[DFT (PBEsol)] Sc2GaAlO6 (R3), Sn substituting for Ga, 1 in 4: energy of substitution = 2.6 eV
[DFT (PBE)] rhombohedral GaAl3O6 (R3, No. 146), neutral gallium on the aluminum site (Ga_Al) (site 2 of 3), cell size N_atoms = 70: mean radial shift ⟨Δr⟩ of the defect's first neighbours (negative if inward) = 0.057 Å, maximum host-atom displacement Δr_max = 0.077 Å
[r2SCAN meta-GGA] IrS2 (Pnma), P substituting for S (site 4 of 4), 1 in 32: total magnetic moment per cell = 1 Bohr magnetons, largest local magnetic moment (spin contribution) = 0.242 Bohr magnetons
[r2SCAN meta-GGA] ZrGe2SiO8 (Cmmm), (100) surface, 9.3 Å film: theoretical bandgap = 1.5 eV
[r2SCAN meta-GGA] chalcopyrite AIS, silver-site zinc (Zn_Ag), site fraction 1/8: theoretical largest energy gap near the Fermi level = 0.733 eV, theoretical occupied-unoccupied gap = 0.000 eV [experiment: undoped AgInS2 (chalcopyrite, I-42d): band gap = 1.9 eV (298 K, low-temperature form)]
[rev-vdW-DF2] monoclinic TiSnSSe3 (Pm, No. 6), 2D sheet, 1L nanosheet: near-Fermi-level density of states (DOS, window half-width ≈ 0.2 eV) = 0.197 states/eV per atom
[DFT (PBE)] rhombohedral RuPdSi4 (R-3m, No. 166), (11-20) facet, t_film = 6.1 Å: surface formation energy = 1.1 J m-2
[DFT (PBE)] orthorhombic GaAl2P3 (Imm2, No. 44), (010) facet, t_film = 11.6 Å: theoretical lowest direct band-gap energy E_dir = 1.778 eV
[DFT (PBE)] Li3PS2Se2 (Fmm2), neutral S-on-Se antisite, 32-atom cell: mean radial shift ⟨Δr⟩ of the defect's first neighbours (negative if inward) = -0.105 Å, maximum host-atom displacement Δr_max = 0.136 Å
[DFT (PBE)] rocksalt cadmium(II) sulfide, (001) facet, t_film = 5.4 Å: E_vac − E_VBM = 5.3 eV [experiment: CdS (P63mc): ionisation energy = 7.26 eV (photoemission)]
[MACE-MPA-0+D3(BJ) (machine-learned potential)] SiGe3N4O2 (P1): Hill shear modulus = 61.14 GPa, aggregate Young's modulus Y (VRH) = 149.5 GPa, highest phonon frequency at q = 0 for the cell used in the calculation = 931.8 cm⁻¹, excess enthalpy over a mechanical mixture of Cmc21 Si2N2O and Cmc21 Ge2N2O = 1.532 meV/atom
[DFT-LDA] Ni2GeSi, (010)-oriented film, film thickness ~12 Å, plane indexed on the ordered lattice: theoretical bandgap = 0.0 eV
[r2SCAN meta-GGA] monoclinic HfTiS4 (Pc, No. 7), sulfur-site phosphorus (P_S) (site 4 of 4), site fraction 1/16: energy of substitution = 2.1 eV
[DFT (PBEsol)] B6As (R-3m): formation energy = -0.2 eV/atom
[DFT (PBEsol)] tetragonal GeSi2N4 (I-42d, No. 122): theoretical bandgap = 3.3 eV
[DFT (PBEsol)] orthorhombic AlInGa2N2As2 (Pmm2, No. 25), gallium-site mercury (Hg_Ga) (site 1 of 4), 12.5% Hg doping: lattice parameter along the a axis = 3.638 Å, length of lattice vector b = 3.638 Å, cell length c = 21.24 Å, average distance from the dopant site to its 2 nearest neighbors = 2.366 Å, relative change in volume per atom = 1.679 %
[DFT-LDA] CoNiSi4 (R-3m), (11-20) surface, 7.6 Å film (remark: doubtful): near-Fermi-level density of states (DOS, window half-width ≈ 0.2 eV) = 0.383 states/eV per atom
[DFT (PBEsol)] orthorhombic HfNiGe2 (Pmn21, No. 31): formation energy = -0.4 eV/atom
[DFT (PBE)] tetragonal SrPbTi2O6 (P4mm, No. 99), titanium-site tantalum (Ta_Ti), 25% Ta doping: lattice parameter along the a axis = 5.649 Å, cell length c = 3.999 Å, average distance from the dopant site to its 5 nearest neighbors = 1.995 Å
[DFT-LDA] monoclinic MnFeCl4 (C2/m, No. 12), 2D sheet, 1L nanosheet: near-Fermi-level density of states (DOS, window half-width ≈ 0.2 eV) = 0.755 states/eV per atom, spin polarization near the Fermi level = -97.91 %, largest local magnetic moment (spin contribution) = 4.482 Bohr magnetons
[DFT (PBE)] rocksalt sodium iodide, (001) facet, t_film = 12.8 Å: E_vac − E_VBM = 6.0 eV [experiment: NaI (Fm-3m): ionisation energy = 7.26 eV (photoelectric threshold)]
[SCAN] TaMoS4 (P-6m2), I substituting for S (next to 3 Ta), 1 in 16: near-Fermi-level density of states (DOS, window half-width ≈ 0.4 eV) = 0.233 states/eV per atom
[DFT (PBEsol)] monoclinic Mo3Al8 (C2/m, No. 12), aluminum-site germanium (Ge_Al) (site 1 of 4), site fraction 1/24: energy of substitution = 0.5 eV
[r2SCAN meta-GGA] rhombohedral thallium arsenic selenide (R3m, No. 160), neutral missing arsenic atom (v_As), supercell size: 28 atoms, reference: pure elements: defect formation enthalpy ΔH_f = 1.8 eV
[PET-MAD-S 1.6 (machine-learned potential)] Al3GaTe4 (I-42m): highest phonon frequency at q = 0 for the cell used in the calculation = 327.6 cm⁻¹
[DFT (PBE)] corundum-type In2O3 (R-3c): theoretical bandgap = 1.2 eV [experiment: optical gap = 3.7 eV (corundum (α))]
[DFT (PBEsol)] wurtzite magnesium sulphide (P63mc, No. 186), (10-10) facet, t_film = 3.5 Å: theoretical bandgap = 3.6 eV
[DFT (PBEsol)] Sc2InN3 (C2/m), (100) surface, 20.4 Å film: ⟨d_NN⟩ = 2.222 Å, film thickness (nucleus to nucleus) = 18.12 Å, minimum interatomic distance = 2.164 Å
[SevenNet-0 (machine-learned potential)] rutile VO2 (P42/mnm) (remark: doubtful: it relaxed to a cell whose proportions differ from the given one's by over 8%): average volume per atom = 10 Å3/atom [experiment: volume = 9.77 Å³/atom (diffraction)]
[PBE+D3(BJ)] Bi3Se4 (R-3m), sheet, 1 layer: ⟨d_NN⟩ = 2.904 Å, z_max − z_min of the atomic positions = 10.02 Å, lattice parameter along the a axis = 4.292 Å
[DFT-LDA] SnSi2CGe2 (P3m1), Bi substituting for Sn, 1 in 4: lattice parameter along the a axis = 3.804 Å, cell length c = 9.264 Å, average distance from the dopant site to its 3 nearest neighbors = 2.436 Å, relative change in volume per atom = 1.991 %
[PW91] Ge2Si3C3Sn2 (P3m1), neutral Li interstitial, 30-atom cell: near-Fermi-level density of states (DOS, window half-width ≈ 0.4 eV) = 0.141 states/eV per atom